Simulation summary

Na2TlBiI4Br2 (P1) / r²SCAN+SOC / cell volume per atom 39.6 A^3/atom
CuAgB2Se4 (P-1) / PET-OMat-S (machine-learned potential) / cell volume per atom 20.4 A^3/atom
cesium magnesium hydride CsMgH3 (R-3m) / LDA / cell volume per atom 15.3 A^3/atom
TaNi3 intermetallic (P63/mmc) / r2SCAN / cell volume per atom 12.0 A^3/atom [observed: TaNi3 (Pmmn): volume 12.22 Å³/atom (diffraction)]
Y4AsP2Se (P2/m), +1.5% biaxial strain in the (001) plane / BEEF-vdW / cell volume per atom 24.1 A^3/atom
Pt5Ag intermetallic (P4/mmm) / OFR2 / cell volume per atom 15.4 A^3/atom
hafnium copper germanide HfCuGe (P63/mmc) / PBEsol / cell volume per atom 15.6 A^3/atom
Y2ScInN4 (Cmmm), at 5 GPa / PET-MAD-S 1.6 (machine-learned potential) / cell volume per atom 13.1 A^3/atom